Computed values

rVV10 run on Al2SeSH2 (space group P1, No. 1) (remark: doubtful: the cell and its end members may not have kept one structure) finished: energy of mixing from AlSeH and AlSH in the P1 structure = 2.798 meV/atom
r²SCAN run on marcasite-type OsSb2 finished: volume = 21.7 Å³ per atom [expt.: volume 21.24 Å³/atom (298 K, diffraction)]
SevenNet-l3i5 (machine-learned potential) run on Pd3Al (space group P4/mbm) finished: energy of formation = -0.63 eV per atom
HSE run on LaRu2Si2N (space group I4/mmm, No. 139) finished: elastic constant C33 = 272.3 GPa, elastic constant C44 = 66.45 GPa, Poisson's ratio (Hill average) = 0.337, longitudinal speed of sound in a polycrystal = 6.254 km/s, transverse speed of sound in a polycrystal = 3.102 km/s, elastic Debye temperature = 412.8 K
HSE06+D3 run on CaClI (space group C2/m, No. 12), +3% uniaxial strain along [001], other dimensions held finished: calculated band gap = 5.36 eV
r2SCAN+D4 run on Ca-Mg-Cu compound CaMg2Cu4 (space group I4/mmm, No. 139) (remark: doubtful: it includes the strain energy of another functional's geometry) finished: energy of formation = -0.02 eV per atom
LAK run on VNi2Si2 (space group P4/mbm) finished: density of states within about 0.2 eV of the Fermi level = 0.559 states/eV per atom
HSE run on vanadium nickel arsenide (VNiAs) (space group P-62m, No. 189) (remark: doubtful: it includes the strain energy of another functional's geometry) finished: energy of formation = -0.48 eV per atom
rMS-RPBEl run on Mg-Zn-Sn compound Mg4ZnSn (space group P4/mmm, No. 123) finished: calculated band gap = 0.00 eV
GLLB-SC run on monoclinic Cu2SiS3, +5.4% shear strain between [010] and [100] finished: calculated band gap = 2.80 eV [expt.: unstrained Cu2SiS3 (Cc): band gap 2.56 eV (powder)]
WC run on elpasolite-type Cs2NaAlF6, +2% biaxial strain in the (001) plane, other dimensions held finished: calculated band gap = 6.53 eV
r²SCAN run on PtTe2 (space group P-3m1), +0.75% shear strain between [1-100] and [11-20] finished: lowest optical phonon at the zone centre (negative if imaginary) = 109.7 cm⁻¹
rVV10 run on Kr (space group P6_3/mmc, No. 194), at 2 GPa finished: lowest optical phonon at the zone centre (negative if imaginary) = 42.96 cm⁻¹
PET-OMat-S (machine-learned potential) run on Ta-Cr-Mn-Re compound Ta2CrMn2Re (space group C2/m, No. 12) finished: energy of formation = -0.21 eV per atom
BEEF-vdW run on titanium platinum telluride (TiPtTe4) (space group P-3m1, No. 164) finished: energy of formation = -0.50 eV per atom
r2SCAN+D4 run on Mg2BiAsO6 (space group Cmcm, No. 63) finished: mean electronic relative permittivity = 3.452, long-wavelength refractive index (mean over directions) = 1.858
PBEsol on HSE06 bands + SOC run on ordered Ba0.25Ca0.75Te (space group Pm-3m, No. 221) finished: electron mobility at 300 K (mean over directions) = 55.84 cm²/(V s), hole mobility at 300 K (mean over directions) = 47.70 cm²/(V s)
r2SCAN+D3(BJ) run on HfSSe (space group P3m1), -2.4% biaxial strain in the (0001) plane finished: energy relative to the unstrained cell = 14.62 meV/atom, mean in-plane stress, positive in tension = -4.276 GPa
r²SCAN run on Zn2SnSiAs3P (space group P1, No. 1) (remark: doubtful) finished: mean electron mass = 0.10 electron masses
r²SCAN run on Mg-Sc-Au compound MgScAu2 (space group P4/mmm, No. 123) finished: volume = 18.5 Å³ per atom
MACE-MPA-0 (machine-learned potential) run on AcLaTl2Se2S2 (space group P2/m, No. 10) finished: shear modulus (Hill average) = 17.92 GPa, Young's modulus (Hill average) = 45.97 GPa, highest zone-centre vibration of the computed cell = 214.9 cm⁻¹, energy of mixing from AcLaTl2Se4 and AcLaTl2S4 in the P2/m structure = 4.190 meV/atom, Poisson's ratio (Hill average) = 0.283, longitudinal speed of sound in a polycrystal = 3.047 km/s
HSE run on sodium zinc phosphide (NaZnP) (space group P4/nmm, No. 129) finished: calculated band gap = 1.65 eV
vdW-DF run on Nb-Ag compound Nb5Ag (space group Cmmm, No. 65) finished: density of states within about 0.2 eV of the Fermi level = 1.036 states/eV per atom
HSE run on sodium bismuth sulfide (Na3BiS4) (space group I-42m, No. 121) finished: mean electron mass = 0.63 electron masses
LDA run on Ir-Pt-Al compound Ir3PtAl4 (space group P4/mmm, No. 123) finished: calculated band gap = 0.00 eV
r2SCAN+D3(BJ) run on CdAt2 (space group R-3m, No. 166), at 1 GPa (remark: without LO-TO splitting) finished: top optical phonon = 125 cm⁻¹
r²SCAN run on W-Ru-Ag compound WRu2Ag (space group Cmcm, No. 63), on the lattice of WRu2Ir finished: mean distance to the nearest neighbour = 2.616 Å, mean distance from the Ag site to its 12 nearest neighbours = 2.731 Å
r²SCAN run on Ti-Cu-Al compound Ti2CuAl3 (space group Pm, No. 6) finished: density = 4.335 g/cm³, mean distance to the nearest neighbour = 2.602 Å, lattice constant a = 4.458 Å, lattice constant b = 3.067 Å, lattice constant c = 7.090 Å, β of the conventional cell = 108.3 °
GGA-PBEsol run on manganese silicide (Mn5Si) (space group Cmmm, No. 65), at 4 GPa finished: density of states within about 0.2 eV of the Fermi level = 1.203 states/eV per atom, spin polarisation near the Fermi level = 39.80 %, largest spin moment on one atom = 2.091 μB
GFN1-xTB (tight binding) run on Ag2HgCl2Br2 (space group C2, No. 5), +3.38% shear strain between [001] and [010] finished: energy relative to the unstrained cell = 0.499 meV/atom, shear stress = 0.139 GPa
rVV10 run on SnAs2O6F2 (space group P-3m1, No. 164) finished: energy of formation = -1.48 eV per atom
GGA-PBEsol run on SrCaMgPAs (space group Cmc21) finished: energy of formation = -1.10 eV per atom